First-principles data

GdAs [Fm-3m]; PBE0; average volume per atom 26 A^3/atom [expt.: volume 25.08 Å³/atom (diffraction)]
Magnéli phase V$_{4}$O$_{7}$; RPBE; average volume per atom 10 A^3/atom [expt.: volume 10.04 Å³/atom (diffraction)]
Cs$_{2}$AgVS$_{4}$ [Fddd]; PBE+U; average volume per atom 33 A^3/atom [expt.: volume 30.87 Å³/atom (diffraction)]
Gd(NO3)(OH)2 [P21]; r2SCANh; average volume per atom 10 A^3/atom [expt.: volume 10.11 Å³/atom (296 K, diffraction)]
Ba$_{5}$Nb$_{4}$O$_{15}$ [P-3m1]; PBE0; average volume per atom 14 A^3/atom [expt.: volume 14.28 Å³/atom (298 K, diffraction)]
Tl$_{4}$Ta$_{2}$S$_{11}$ [P-1]; optB88-vdW; average volume per atom 26 A^3/atom [expt.: volume 25.74 Å³/atom (diffraction)]
orthorhombic GeS [Pnma]; optB88-vdW; average volume per atom 22 A^3/atom [expt.: volume 20.48 Å³/atom (diffraction)]
CsTa3O12Se2 [P-3m1, trigonal]; vdW-DF3-opt2; average volume per atom 16 A^3/atom [expt.: volume 15.47 Å³/atom (293 K, diffraction)]